Computed values

* Zr2Ba3S7 (Cmmm, No. 65): HSE06 hybrid DFT calculated min. direct gap 1.27 eV, calculated E_gap with SO coupling 1.15 eV; vs measured: Zr2Ba3S7 (P42/mnm): band gap = 1.28 eV (single crystal, 295 K, photoluminescence peak)
* GaZnCsBr4 (P2_1/m, No. 11): HSE06 hybrid DFT calculated min. direct gap 4.01 eV, calculated E_gap with SO coupling 3.96 eV
* CeRbTeSe (R3m, No. 160): r2SCAN+rVV10 calculated min. direct gap 0.99 eV, calculated E_gap with SO coupling 0.92 eV
* NiCdPbO4 (Imma, No. 74): r2SCAN+U calculated min. direct gap 0.32 eV, calculated E_gap with SO coupling 0.33 eV
* Bi2AcLi2Na (P-3m1, No. 164): r2SCAN+rVV10 calculated min. direct gap 1.22 eV, calculated E_gap with SO coupling 0.10 eV
* Pu3Cs2Se6 (C2/m, No. 12): HSE06 hybrid DFT calculated min. direct gap 0.85 eV
* SrSe4Br6 (P-1): HSE06 hybrid DFT calculated min. direct gap 2.48 eV, calculated E_gap with SO coupling 2.37 eV
* AlRuFeV (F-43m, No. 216): HSE06 hybrid DFT calculated min. direct gap 1.04 eV, calculated E_gap with SO coupling 0.71 eV, calculated SOC-corrected minimum direct gap 1.00 eV
* C14H14CdCl2N2O (P-1, No. 2): HSE06 hybrid DFT calculated min. direct gap 2.77 eV, calculated E_gap with SO coupling 2.73 eV
* C12H18CdN10O10P2 (P-1, No. 2): HSE06 hybrid DFT calculated min. direct gap 4.31 eV, calculated E_gap with SO coupling 4.29 eV
* Na2SiN2 (Pbcn, No. 60): HSE06 hybrid DFT calculated min. direct gap 3.69 eV, calculated E_gap with SO coupling 3.55 eV
* HfMnSr2O6 (Fm-3m, No. 225): HSE06 hybrid DFT calculated min. direct gap 3.46 eV, calculated E_gap with SO coupling 3.46 eV
* Tc2Ba3NaO9 (P-3m1, No. 164): HSE06 hybrid DFT calculated min. direct gap 0.70 eV
* GeAs4Se8 (F-43m, No. 216): GW (G0W0 from r2SCAN) calculated min. direct gap 1.44 eV, quasi-particle pole strength at the valence band top 0.75, quasiparticle weight at the conduction band minimum 0.76, calculated E_gap with SO coupling 0.91 eV, calculated SOC-corrected minimum direct gap 1.40 eV
* cesium chromium trichloride (CsCrCl3) (C2/c, No. 15): HSE06 hybrid DFT calculated min. direct gap 3.27 eV
* Mn3OF8 (P-1): HSE06 hybrid DFT calculated min. direct gap 2.01 eV